CuFeSe2 in P3m1, #156
functional: PET-OMat-S (machine-learned potential)
volume: 21 A^3/atom
experiment: CuFeSe2 (P-42c): volume 21.12 Å³/atom (diffraction)